Cu4CoNiSn2 in Amm2, +2.4% uniaxial strain along [001]; SevenNet-l3i5 (machine-learned potential); strain energy per atom: 2.366 meV per atom; uniaxial tensile stress (negative in compression): 2.259 GPa
Co1 Ni1 Si4 in C2/m, -4.5% biaxial strain in the (010) plane; LDA; mean atomic volume: 11.6 A^3/atom
LiMnPO4 in Pnma, +3% uniaxial strain along [001], other dimensions held; PBEsol (remark: not the ground state); average electron effective mass: 4.03 m0
zinc metastannate in R3c; PBE (remark: doubtful); orientationally averaged effective hole mass (harmonic average): 2.390 m0
marcasite-type osmium diphosphide; WC; computed minimum direct band gap: 1.044 eV
cubic indium phosphide in F-43m, -3% biaxial strain in the (001) plane; PBE+D3(BJ) (remark: without LO-TO splitting); highest phonon wavenumber at q = 0 (without LO–TO splitting): 313 1/cm; vs measured: unstrained InP (zinc blende (B3), F-43m): highest zone-centre phonon = 306.9 cm⁻¹ (confocal micro-Raman)
ScNbO4 in P-4m2; LAK; formation energy per atom: -3.22 eV atom⁻¹
B1 In2 N6 Y3 in P4mm; PET-OMAD-S (machine-learned potential); minimum optical phonon frequency ω_min at the Γ point (imaginary modes negative): -487.1 1/cm
ordered AlP0.75As0.25 in I-42m, +1% biaxial strain in the (001) plane, other dimensions held; GFN1-xTB (tight binding); strain energy per atom: 2.019 meV per atom; half-trace of the in-plane stress tensor (compression negative): 1.465 GPa
C1 Cr1 N2 Ti2 in P-3m1, -0.75% biaxial strain in the (11-20) plane; PET-OMat-S (machine-learned potential); mean atomic volume: 9.4 A^3/atom
In2 Pt1 in Fm-3m; SevenNet-0 (machine-learned potential) (remark: without LO-TO splitting); highest phonon wavenumber at q = 0 (without LO–TO splitting): 110 1/cm
Si1 V1 in Amm2, -0.5% uniaxial strain along [001]; PBEsol; D(E) averaged from about 0.2 eV below to about 0.2 eV above EF: 0.546 states/eV per atom; average Fermi velocity: 4.455 10⁵ m/s